DFT results

SCAN run on GaGe2Sb3Se8 (C222) (remark: doubtful: it includes the strain energy of another functional's geometry) finished: enthalpy of formation = -0.14 eV atom⁻¹
rev-vdW-DF2 run on NbSe4W (P-6m2) finished: enthalpy of formation = -0.70 eV atom⁻¹
GGA-PBEsol run on mercury(II) chloride (HgCl2), freestanding sheet (remark: doubtful) finished: enthalpy of formation = -0.62 eV atom⁻¹
GGA-PBE run on CO6Si2 (C222) (remark: doubtful: it includes the strain energy of another functional's geometry) finished: enthalpy of formation = -2.08 eV atom⁻¹
LDA run on AgCrF3 (I4/mcm), spins ferromagnetic finished: enthalpy of formation = -1.81 eV atom⁻¹
PBE+D3(BJ) run on GeSi5C5Sn (Pm) finished: enthalpy of formation = 0.26 eV atom⁻¹
RPBE run on CoSiW2 (F-43m) finished: enthalpy of formation = 0.13 eV atom⁻¹
GGA-PBEsol run on Cu7InO4 (C2/m) finished: enthalpy of formation = -0.40 eV atom⁻¹
r²SCAN run on strontium plumbate (SrPbO3) (I4/mcm) finished: enthalpy of formation = -1.93 eV atom⁻¹ [experiment: SrPbO3 (Pnma): formation enthalpy = -949.4 kJ/mol (powder, 298.15 K, isoperibol solution calorimetry in 6M HCl)]
LDA run on AlAs2B (P-6m2) finished: enthalpy of formation = 0.24 eV atom⁻¹
r²SCAN run on Ba2BiVO6 (Pm) (remark: doubtful: it includes the strain energy of another functional's geometry) finished: enthalpy of formation = -2.33 eV atom⁻¹
GGA-PBE run on Ti2HfCN2 (P3m1) finished: enthalpy of formation = -1.42 eV atom⁻¹
PET-MAD-S 1.6 (machine-learned potential) run on Al3In3P2Sb4 (P3m1) finished: enthalpy of formation = -0.29 eV atom⁻¹
PET-OMat-S (machine-learned potential) run on Ag2BaS4Sn (C2/m) finished: enthalpy of formation = -0.60 eV atom⁻¹
GGA-PBEsol run on BaCu2O4Sr (Amm2) (remark: doubtful: it includes the strain energy of another functional's geometry) finished: enthalpy of formation = -1.78 eV atom⁻¹
GGA-PBE run on Al4As2PSb (Pmm2) finished: enthalpy of formation = -0.42 eV atom⁻¹
MACE-MPA-0 (machine-learned potential) run on ordered Sn0.5Si0.5O2 (Ima2) finished: enthalpy of formation = -2.16 eV atom⁻¹
SevenNet-0 (machine-learned potential) run on HfMo2N3 (P-3m1) (remark: doubtful: it relaxed to a cell whose proportions differ from the given one's by over 8%) finished: enthalpy of formation = -0.75 eV atom⁻¹
MACE-MPA-0 (machine-learned potential) run on AsNiSi (F-43m) finished: enthalpy of formation = -0.11 eV atom⁻¹
SevenNet-0 (machine-learned potential) run on NiTe2Zr6 (P-62m) finished: enthalpy of formation = -0.59 eV atom⁻¹
PBE+U run on Co3K2O6Pd (C2/m) finished: enthalpy of formation = -1.31 eV atom⁻¹
SevenNet-l3i5 (machine-learned potential) run on PdRuSi2 (Pmc21) finished: enthalpy of formation = -0.61 eV atom⁻¹
LDA run on ordered Sc0.5In0.5N (P4/mmm) finished: enthalpy of formation = -1.09 eV atom⁻¹
MACE-MPA-0 (machine-learned potential) run on C15 Ir2Y finished: enthalpy of formation = -0.80 eV atom⁻¹ [experiment: formation enthalpy = -178.2 kJ/mol (powder, direct synthesis calorimetry at 1473 K)]
GGA-PBEsol run on GaPbTi6 (P-6m2) (remark: doubtful: it includes the strain energy of another functional's geometry) finished: enthalpy of formation = -0.18 eV atom⁻¹
TPSS run on BaTaNO2 (P4/mmm) finished: enthalpy of formation = -2.37 eV atom⁻¹
GGA-PBE run on yttrium orthoaluminate (YAlO3) (R32) (remark: doubtful: it includes the strain energy of another functional's geometry) finished: enthalpy of formation = -3.09 eV atom⁻¹ [experiment: YAlO3 (perovskite, Pnma): formation enthalpy = -1813.4 kJ/mol (298 K)]
GGA-PBE run on Bi2GeTe4 (I-4m2) finished: enthalpy of formation = -0.06 eV atom⁻¹ [experiment: Bi2GeTe4 (alloy, R-3m): formation enthalpy = -114 kJ/mol (quantitative DTA)]
GGA-PBEsol run on BeHg4SeTe4 (R3m) finished: enthalpy of formation = -0.12 eV atom⁻¹
MACE-MPA-0 (machine-learned potential) run on B3GaN2P2 (Pmm2) (remark: doubtful: it includes the strain energy of another functional's geometry) finished: enthalpy of formation = -0.05 eV atom⁻¹
PET-OMat-S (machine-learned potential) run on Pt2Si2Th (I4/mmm) finished: enthalpy of formation = -1.03 eV atom⁻¹
PET-OMAD-S (machine-learned potential) run on Ga6AlN2As5 (Cm) finished: enthalpy of formation = -0.26 eV atom⁻¹